Simulation summary

r2SCAN gives rhombohedral LiO$_{12}$P$_{3}$Zr$_{2}$ [R$\bar{3}$c] (remark: has imaginary modes; without LO-TO splitting) a highest optical phonon frequency at Γ of 1208 cm^-1.
r2SCAN gives B-O$_{5}$V$_{2}$ [C2/c] (remark: without LO-TO splitting) a highest optical phonon frequency at Γ of 966 cm^-1. When O5V2 (Pmmn) is measured, the highest zone-centre phonon is 992 cm⁻¹ (Raman spectroscopy).
r2SCAN+rVV10 gives AcBr3 [P63/m] (remark: without LO-TO splitting) a highest optical phonon frequency at Γ of 155 cm^-1.
r2SCAN gives rhombohedral Ba$_{2}$O$_{6}$SrTe [R$\bar{3}$] (remark: without LO-TO splitting) a highest optical phonon frequency at Γ of 727 cm^-1.